First-principles data

GFN1-xTB (tight binding) run on GeSi₇C₈ (#160), biaxial ε∥ = +0.8%, (0001) plane finished: hole effective mass mh* harmonically averaged over directions = 0.992 mₑ
PBE run on CdCu₂O₃ (cadmium copper oxide) (#156) finished: formation enthalpy = -0.55 eV per atom
PET-OMat-S (machine-learned potential) run on Au-Cu-Sn compound AuCuSn₂ (#146) finished: formation enthalpy = -0.12 eV per atom
r2SCAN run on Mo₂CSi (#166) finished: cell length a = 3.023 angstrom, cell parameter along the c axis = 19.52 angstrom, crystal density = 7.482 g/cm^3, mean distance to the closest neighbouring atom = 2.257 angstrom
PBEsol run on Ge₂SnSiN₄ (#82) finished: formation enthalpy = 0.15 eV per atom
PBE run on MgCdTe2 (P-4m2) finished: calculated minimum vertical band gap = 1.378 eV
r2SCAN run on GaAl5N3P3 (P3m1) finished: single-crystal elastic constant C44 = 60.02 GPa, ν (Hill average) = 0.266, hardness (Vickers, empirical estimate) = 10.26 GPa, isotropic aggregate VP = 8.234 km s⁻¹, S-wave velocity of the polycrystalline material = 4.651 km s⁻¹, ΘD (elastic) = 625.0 K
PET-MAD-S 1.6 (machine-learned potential) run on HfZr₂TiN₄ (hafnium zirconium titanium nitride) (#44) (remark: without LO-TO splitting) finished: maximum zone-center phonon frequency (no LO-TO splitting) = 659 cm-1
PBEsol run on Pb2HfNbO6 (P4/mmm) finished: electronic density of states near the Fermi level (within about 0.2 eV) = 0.434 states/eV per atom
PBEsol run on SrPbTi₂O₆ (strontium lead titanium oxide) (#225), using the BaSrTi₂O₆ cell parameters finished: ν (Hill average) = 0.254, isotropic aggregate VP = 6.779 km s⁻¹, S-wave velocity of the polycrystalline material = 3.894 km s⁻¹, ΘD (elastic) = 558.5 K
PBEsol run on antifluorite Na₂Se finished: average volume per atom = 25.9 Å³ per atom; vs lab value: volume = 26.31 Å³/atom (diffraction)
PBE+D3 run on α-NaOH (#63) finished: formation enthalpy = -1.45 eV per atom; vs lab value: formation enthalpy = -425.61 kJ/mol (298.15 K)
PBEsol run on Pb₃SiGe₄ (#156), +1.5% strain along the [11̄00] axis, no transverse cell relaxation finished: mean distance to the closest neighbouring atom = 2.579 angstrom, smallest first-neighbour distance of germanium = 2.451 angstrom, longest Ge bond length in the first coordination shell = 2.706 angstrom
PBEsol run on ZnSnN₂ (zinc tin nitride) (#160), using the ZnGeN₂ cell parameters (remark: without LO-TO splitting) finished: maximum zone-center phonon frequency (no LO-TO splitting) = 728 cm-1
PBE run on InGaAlP3 (P3m1), +4.5% shear strain between [0001] and [11-20] (remark: doubtful) finished: ε(0) = 12.8
PET-OMAD-S (machine-learned potential) run on HfZrSnO6 (P3m1) finished: average volume per atom = 10.8 Å³ per atom